DFT results

1. cadmium iodide (CdI2) [P-3m1]: HSE06+D3 a-axis lattice constant 4.276 Å, c-axis lattice parameter 35.27 Å, crystal density 5.446 g/cm3, mean nearest-neighbor separation 3.001 Å, mean spacing of neighbouring layers 7.054 Å [measured: CdI2 (phase not stated): density = 5.64 g/cm³]
2. BaCaMg [C2/m]: DFT-r2SCAN a-axis lattice constant 12.24 Å, lattice parameter b 7.107 Å, c-axis lattice parameter 7.489 Å
3. AgBC4N4 [P-43m], Al substituting for C, 1 in 16: DFT-PBEsol a-axis lattice constant 5.656 Å, average distance from the dopant site to its nearest neighbor 1.796 Å, lattice volume change on a per-atom basis -1.798 %
4. AgCs4I3 [Cmmm], zinc atom occupying a silver lattice site (ZnAg), 1 out of 4: DFT-HSE06 a-axis lattice constant 11.04 Å, lattice parameter b 15.62 Å, c-axis lattice parameter 5.571 Å, mean dopant-site bond length (CN = 6) 4.012 Å, lattice volume change on a per-atom basis 0.401 %
5. SiSnTe3 [P-1]: DFT-r2SCAN a-axis lattice constant 4.126 Å, lattice parameter b 8.000 Å, c-axis lattice parameter 10.97 Å
6. Ba4SrGaAl5 [P-6m2]: DFT-r2SCAN a-axis lattice constant 6.020 Å, c-axis lattice parameter 11.01 Å
7. Cu3PSe4 [Pmn21]: DFT-r2SCAN a-axis lattice constant 7.675 Å, lattice parameter b 6.667 Å, c-axis lattice parameter 6.377 Å [measured: a = 7.697, b = 6.661, c = 6.381 Å (enargite, orthorhombic, powder XRD with Rietveld refinement, on the paper's own axes)]
8. ordered PbS0.2Se0.4Te0.4 [Fmm2], bromine atom occupying a tellurium lattice site (BrTe) (site 1 of 2), 1 out of 6: DFT-r2SCAN a-axis lattice constant 6.287 Å, lattice parameter b 6.316 Å, c-axis lattice parameter 31.63 Å, mean dopant-site bond length (CN = 6) 3.239 Å, lattice volume change on a per-atom basis -0.651 %
9. S8Sn2TaTi [P2/m]: r²SCAN+D3(BJ) a-axis lattice constant 5.791 Å, lattice parameter b 3.518 Å, c-axis lattice parameter 12.70 Å, crystal density 4.639 g/cm3, mean nearest-neighbor separation 2.474 Å, ∠(a, c) of the conventional cell 90.16 degrees
10. Sc5Si2Te [Fmmm]: DFT-r2SCAN a-axis lattice constant 10.16 Å, lattice parameter b 10.16 Å, c-axis lattice parameter 12.84 Å
11. hexagonal hafnium diboride, chromium atom occupying a hafnium lattice site (CrHf), doped with 12.5% chromium: DFT-r2SCAN a-axis lattice constant 3.111 Å, c-axis lattice parameter 3.437 Å, mean dopant-site bond length (CN = 12) 2.454 Å, lattice volume change on a per-atom basis -2.593 %
12. Heusler AlCo2Nb, bismuth atom occupying a cobalt lattice site (BiCo), 1 out of 16: DFT-r2SCAN a-axis lattice constant 6.022 Å, mean dopant-site bond length (CN = 8) 2.779 Å, lattice volume change on a per-atom basis 4.708 %
13. ordered In0.125Ga0.875P0.25As0.75 [Cm], antimony atom occupying an arsenic lattice site (SbAs) (site 3 of 6), 1 out of 12: DFT-HSE06 a-axis lattice constant 4.023 Å, lattice parameter b 6.976 Å, c-axis lattice parameter 13.87 Å, mean dopant-site bond length (CN = 4) 2.596 Å, lattice volume change on a per-atom basis 1.529 %
14. AsGa6P2Sb3 [P3m1], germanium atom occupying an antimony lattice site (GeSb) (site 2 of 3), 1 out of 9: DFT-r2SCAN a-axis lattice constant 4.087 Å, c-axis lattice parameter 20.30 Å, mean dopant-site bond length (CN = 4) 2.401 Å, lattice volume change on a per-atom basis -1.849 %
15. AlCsSe2 [C2/c]: DFT-HSE06 a-axis lattice constant 7.924 Å, lattice parameter b 12.82 Å, c-axis lattice parameter 6.061 Å, crystal density 3.708 g/cm3, mean nearest-neighbor separation 2.753 Å, ∠(a, c) of the conventional cell 112.4 degrees
16. GeV7 [Pm-3], tin atom occupying a germanium lattice site (Sn(Ge)), 1 out of 4: DFT-r2SCAN a-axis lattice constant 4.765 Å, mean dopant-site bond length (CN = 12) 2.737 Å, lattice volume change on a per-atom basis 1.622 %
17. epsilon-titanium monoxide: DFT-PBEsol a-axis lattice constant 4.957 Å, c-axis lattice parameter 2.838 Å [measured: a = 4.994, c = 2.877 Å (single crystal, X-ray diffraction)]
18. Ti4RuPd [P4/mmm]: DFT-r2SCAN a-axis lattice constant 3.081 Å, c-axis lattice parameter 9.817 Å, crystal density 7.108 g/cm3, mean nearest-neighbor separation 2.691 Å, min. internuclear distance 2.656 Å
19. Sc5Si2Te2, (001) film, about 11 Å thick (on the ordered crystal's own axes): DFT-PBEsol a-axis lattice constant 7.222 Å, lattice parameter b 14.18 Å, mean nearest-neighbor separation 2.699 Å, z_max − z_min of the atomic positions 9.317 Å
20. AgCrFO3 [C2/m]: HSE06+D3 a-axis lattice constant 9.237 Å, lattice parameter b 8.153 Å, c-axis lattice parameter 4.949 Å, crystal density 4.052 g/cm3, mean nearest-neighbor separation 1.728 Å, ∠(a, c) of the conventional cell 93.86 degrees
21. zinc aluminum selenide (ZnAl2Se4) [I4_1/amd], titanium atom occupying an aluminum lattice site (TiAl), 1 out of 8: DFT-r2SCAN a-axis lattice constant 7.509 Å, c-axis lattice parameter 10.60 Å, mean dopant-site bond length (CN = 6) 2.603 Å, lattice volume change on a per-atom basis 0.621 %
22. beta-selenium dioxide: r²SCAN+rVV10 a-axis lattice constant 5.081 Å, lattice parameter b 4.487 Å, c-axis lattice parameter 7.329 Å
23. Y3IrAl3SnGe [P3]: DFT-r2SCAN a-axis lattice constant 7.110 Å, c-axis lattice parameter 4.264 Å
24. CdI2-type zirconium ditelluride, lead atom occupying a zirconium lattice site (PbZr), doped with 11.1% lead: r²SCAN+rVV10 a-axis lattice constant 4.042 Å, c-axis lattice parameter 6.651 Å, mean dopant-site bond length (CN = 6) 3.100 Å, lattice volume change on a per-atom basis 1.602 %